{"compound": "EuAuTeF", "space_group": "#129", "method": "DFT-PBEsol", "elastic constant C13 [GPa]": 55.23, "elastic constant C33 [GPa]": 61.78, "elastic constant C44 [GPa]": 10.13, "largest atomic spin magnetic moment [μ_B]": 6.736, "Hill-averaged Poisson ratio": 0.398, "longitudinal wave velocity of the polycrystalline aggregate [km/s]": 2.852}
{"compound": "HgZnSSe", "space_group": "#160", "system": "under biaxial strain of +1.5% in the (0001) plane", "method": "DFT-PBEsol", "elastic strain energy [meV/atom]": 2.881, "average in-plane stress (tensile positive) [GPa]": 1.345}
{"compound": "MgZnPbMnO6", "space_group": "#146", "method": "DFT-HSE06", "calculated electronic band gap [eV]": 2.47}
{"compound": "TaWV2GeSi", "space_group": "#6", "method": "PET-OMat-S (machine-learned potential)", "formation energy from the elements [eV per atom]": -0.31}
{"compound": "Mg2Sc2Cu", "space_group": "#139", "method": "DFT-PBEsol", "atomic volume [Å3/atom]": 20.3}
{"compound": "PtZn8", "space_group": "#139", "method": "DFT-PBEsol", "compression modulus [GPa]": 115}
{"compound": "Ba3Sn5", "space_group": "#63", "method": "PET-MAD-S 1.6 (machine-learned potential)", "atomic volume [Å3/atom]": 35.5, "experiment": "volume = 34.51 Å³/atom (diffraction)"}
{"compound": "Au2NiIn", "space_group": "#139", "method": "SevenNet-l3i5 (machine-learned potential)", "remark": "without LO-TO splitting", "ω_max(Γ) [1/cm]": 164}
{"compound": "BaZrO3", "space_group": "R-3", "system": "on the lattice of SrZrO3", "method": "mBEEF", "calculated electronic band gap [eV]": 5.25, "experiment": "unstrained BaZrO3 (cubic perovskite, Pm-3m): band gap = 5.3 eV"}
{"compound": "Zr3NbGa2C2", "space_group": "P3m1", "method": "DFT-r2SCAN", "mean density of states in a window of roughly ±0.4 eV centred on EF [states/eV per atom]": 0.339}
{"compound": "Ni2CuZn", "space_group": "#225", "method": "DFT-r2SCAN", "formation energy from the elements [eV per atom]": -0.10}
{"compound": "C54 RuAl2", "system": "under biaxial strain of -1% in the (001) plane", "method": "DFT-HSE06", "atomic volume [Å3/atom]": 13.4}
{"compound": "Hf2SnO", "space_group": "Fdd2", "system": "at 4 GPa", "method": "DFT-r2SCAN", "mean density of states in a window of roughly ±0.2 eV centred on EF [states/eV per atom]": 0.229}
{"compound": "TiTa2NiSi4", "space_group": "#25", "method": "BEEF-vdW", "remark": "doubtful: it includes the strain energy of another functional's geometry", "formation energy from the elements [eV per atom]": -0.28}
{"compound": "CsInSe2", "space_group": "#15", "method": "SOGGA", "effective mass of electrons [m_e]": 0.26}
{"compound": "InGaAl8As4P6", "space_group": "#6", "system": "under biaxial strain of +0.75% in the (001) plane", "method": "WC", "harmonic mean of the directional hole effective masses [m_e]": 0.284}
{"compound": "Zr2RhCo", "space_group": "#166", "method": "PET-OMat-S (machine-learned potential)", "atomic volume [Å3/atom]": 17.1}
{"compound": "ZrNi4Au4", "space_group": "#139", "system": "using the ZrPd4Au4 cell parameters", "method": "DFT-r2SCAN", "mean density of states in a window of roughly ±0.2 eV centred on EF [states/eV per atom]": 0.557}
{"compound": "palmierite-type Ba3V2O8", "system": "under biaxial strain of +2% in the (0001) plane", "method": "DFT-PBEsol", "calculated electronic band gap [eV]": 3.69, "experiment": "unstrained Ba3V2O8 (R-3m): band gap = 3.57 eV (powder, UV-vis diffuse reflectance)"}
{"compound": "Nb3W2", "space_group": "#12", "method": "PET-OMat-S (machine-learned potential)", "atomic volume [Å3/atom]": 17.3}
{"compound": "Na2YScTe4", "space_group": "#10", "method": "DFT-HSE06", "calculated smallest direct gap [eV]": 1.639}
{"compound": "Pb5MgSe6", "space_group": "C2/m", "method": "DFT-HSE06", "formation energy from the elements [eV per atom]": -0.72}
{"compound": "LiNi2", "space_group": "Pnma", "system": "on the lattice of MgNi2", "method": "DFT-PBEsol", "compression modulus [GPa]": 52}
{"compound": "Au5Ni4", "space_group": "#12", "system": "FM state", "method": "BEEF-vdW", "remark": "doubtful", "spin polarization ratio near the Fermi energy [%]": -33.83}
{"compound": "Ga6N2P3As", "space_group": "#156", "system": "under +1.5% shear between [1-100] and [0001]", "method": "DFT-HSE06", "calculated electronic band gap [eV]": 0.00}
{"compound": "Co2PdPtNi8", "space_group": "C2/m", "method": "DFT-r2SCAN", "atomic volume [Å3/atom]": 11.5}
{"compound": "BaS", "space_group": "#221", "system": "at a pressure of 1.5 GPa", "method": "GLLB-SC", "effective mass of electrons [m_e]": 0.39}
{"compound": "MgPt2Al", "space_group": "#123", "method": "MS-PBEl", "formation energy from the elements [eV per atom]": -1.03}
{"compound": "MnCoS2", "space_group": "#115", "method": "rMGGAC", "mean density of states in a window of roughly ±0.2 eV centred on EF [states/eV per atom]": 0.555, "average Fermi velocity [10⁵ m/s]": 2.389}
{"compound": "W3Ir2Ni", "space_group": "#123", "method": "DFT-r2SCAN", "mean density of states in a window of roughly ±0.2 eV centred on EF [states/eV per atom]": 0.618, "shear modulus (VRH average) [GPa]": 164.8, "Young's modulus E in the Hill approximation [GPa]": 423.6, "elastic constant C11 [GPa]": 655.4, "elastic constant C12 [GPa]": 116.5, "elastic constant C13 [GPa]": 231.5}
{"compound": "C8H6N2O2Te4", "space_group": "P-1", "method": "EV93", "calculated electronic band gap [eV]": 0.00}
{"compound": "Cs2LiLuI6", "space_group": "Fm-3m", "method": "PET-OMAD-S (machine-learned potential)", "longitudinal wave velocity of the polycrystalline aggregate [km/s]": 1.995, "speed of sound (shear waves, polycrystal) [km/s]": 0.957, "elastic-constant Debye temperature TD [K]": 93.53}